DFT results

Q: What does GFN1-xTB (tight binding) give for Ga2AlAs3 [P3m1] (+1% uniaxial strain along [11-20]) (remark: without LO-TO splitting)?
A: The highest-frequency Γ mode without LO–TO splitting is 327 cm⁻¹.

Q: What does r²SCAN give for Ti2N2O [Cmc21, orthorhombic]?
A: The isotropic shear modulus μ (Hill approximation) is 31.02 GPa, the aggregate Young's modulus Y (VRH) is 83.98 GPa, the Poisson's ratio (Hill) is 0.354, the isotropic aggregate VP is 6.950 km s⁻¹ and the polycrystalline shear wave velocity is 3.306 km s⁻¹.

Q: What does MACE-MPA-0 (machine-learned potential) give for CdIrTh [P-62m, hexagonal]?
A: The bulk modulus K is 115 GPa.

Q: What does LDA give for Zn2GeSe3 [P3m1, trigonal]?
A: The atomic volume is 24.2 Å3/atom.

Q: What does Stillinger-Weber (force field) give for ordered Cd0.5Zn0.5Se0.5Te0.5 [Pmm2, orthorhombic] (+1% biaxial strain parallel to (001))?
A: The energy relative to the unstrained structure is 1.282 meV/atom and the mean biaxial stress (tension positive) is 0.728 GPa.

Q: What does GGA-PBE give for ordered Ba0.5Sr0.5VO3 [P-6m2, hexagonal]?
A: The density ρ is 5.209 g/cm³, the mean distance to the closest neighbouring atom is 2.126 Å, the lattice parameter a is 5.734 Å, the c-axis length is 4.734 Å and the ⟨dNN⟩ (Sr site, 12-fold coordination) is 2.912 Å.

Q: What does r²SCAN give for Mg3CTe [Pm-3m] (-1.2% biaxial strain in the (001) plane)?
A: The atomic volume is 17.5 Å3/atom.

Task: estimate the optB88-vdW result for ZnCo4Ge3 [R3, rhombohedral].
Answer: density of states within about 0.2 eV of the Fermi energy 0.610 states/eV per atom, degree of spin polarisation around EF -37.53 % and maximum atom-resolved spin moment 0.541 Bohr magnetons

Task: estimate the GGA-PBEsol result for alpha-sodium disulfide.
Answer: ΔEf -0.85 eV/atom
Measurements on it find a formation enthalpy of -1.03 eV/atom (298 K).

Q: What does GGA-PBEsol give for AgNaB2Te4 [I422, tetragonal]?
A: The atomic volume is 22.4 Å3/atom.

Q: What does GGA-PBE give for ordered Si0.25Ge0.75O2 [Pmm2, orthorhombic]?
A: The atomic volume is 9.2 Å3/atom.

Q: What does GGA-PBEsol give for Ru3NbTi2 [P4/mmm, tetragonal]?
A: The atomic volume is 14.5 Å3/atom.

Q: What does PET-OMat-S (machine-learned potential) give for In2SbCl [Pmn21] (+2% uniaxial strain along [010])?
A: The atomic volume is 31.6 Å3/atom.

Q: What does GGA-PBE give for ordered In0.4Al0.4Ga0.2As [C2, monoclinic]?
A: The ΔEf is -0.38 eV/atom.

Task: estimate the PET-OMat-S (machine-learned potential) result for CoPtB2 [P21/m, monoclinic] (remark: without LO-TO splitting).
Answer: highest-frequency Γ mode without LO–TO splitting 765 cm⁻¹

Q: What does SevenNet-l3i5 (machine-learned potential) give for LuYSi2O7 [C2/c]?
A: The isotropic shear modulus μ (Hill approximation) is 61.84 GPa, the aggregate Young's modulus Y (VRH) is 162.5 GPa, the Poisson's ratio (Hill) is 0.314, the isotropic aggregate VP is 6.758 km s⁻¹, the polycrystalline shear wave velocity is 3.519 km s⁻¹ and the θD from the mean sound velocity is 497.8 K.

Q: What does r²SCAN give for cubic indium germanate (+1% biaxial strain parallel to (001))?
A: The energy relative to the unstrained structure is 2.683 meV/atom and the mean biaxial stress (tension positive) is 4.479 GPa.

Task: estimate the HSE06@PBE result for matlockite-type bismuth chloride oxide (P = 4 GPa).
Answer: calculated band gap 3.76 eV
Experimentally, BiOCl (P4/nmm) at ambient pressure has a band gap of 3.46 eV (experimental value quoted from Springer Materials).

Q: What does PBE+D3 give for ordered Sn0.5Si0.5S2 [P2, monoclinic]?
A: The atomic volume is 24.8 Å3/atom.

Task: estimate the r²SCAN result for Ga2ScLaO6 [I-42m, tetragonal].
Answer: density ρ 6.346 g/cm³, mean distance to the closest neighbouring atom 2.025 Å, lattice parameter a 5.364 Å, c-axis length 7.627 Å and ⟨dNN⟩ (Sc site, 4-fold coordination) 2.161 Å

Q: What does GGA-PBE give for ordered Mg0.5Cd0.5SnO3 [R3, rhombohedral]?
A: The calculated smallest direct gap is 1.864 eV.

Q: What does r2SCAN+rVV10 give for TaBiCa2O6 [Pmm2, orthorhombic]?
A: The calculated smallest direct gap is 2.318 eV.

Q: What does MACE-MPA-0 (machine-learned potential) give for AlAuMn6C2 [P4/mmm, tetragonal]?
A: The bulk modulus K is 152 GPa.

Q: What does r²SCAN give for TlBiSe2 [R-3m, rhombohedral]?
A: The atomic volume is 30.2 Å3/atom.

Task: estimate the PET-MAD-S 1.6 (machine-learned potential) result for InGaAsSb [Pmm2] (+1.2% biaxial strain in the (001) plane).
Answer: frequency of the lowest Γ-point optical mode (negative values denote imaginary frequencies) 58.66 cm⁻¹

Task: estimate the r²SCAN result for RbLaCrO4 [Pbcm].
Answer: calculated gap between occupied and unoccupied bands at the sampled k-points (may overestimate the band gap, reported as 0 below 0.1 eV) 0.00 eV

Task: estimate the r²SCAN result for Ta5NbSb2 [P-4m2] (-1% biaxial strain in the (001) plane).
Answer: strain perpendicular to the (001) plane 0.584 %

Task: estimate the PET-OMat-S (machine-learned potential) result for Pb3Ge3WO12 [R3, rhombohedral].
Answer: atomic volume 18.1 Å3/atom

Task: estimate the PET-OMat-S (machine-learned potential) result for VCoPt2Si4 [Pm, monoclinic].
Answer: frequency of the lowest Γ-point optical mode (negative values denote imaginary frequencies) 85.68 cm⁻¹

Q: What does GGA-PBE give for W2C [Pnnm]?
A: The density of states within about 0.2 eV of the Fermi energy is 0.506 states/eV per atom.

Task: estimate the LDA result for a sheet of HfPbSe2Te2 (on the lattice of HfSnSe2Te2) (remark: doubtful).
Answer: work function Φ 5.12 eV

Task: estimate the GGA-PBEsol result for CoNiP2 [P4/mmm].
Answer: calculated band gap 0.00 eV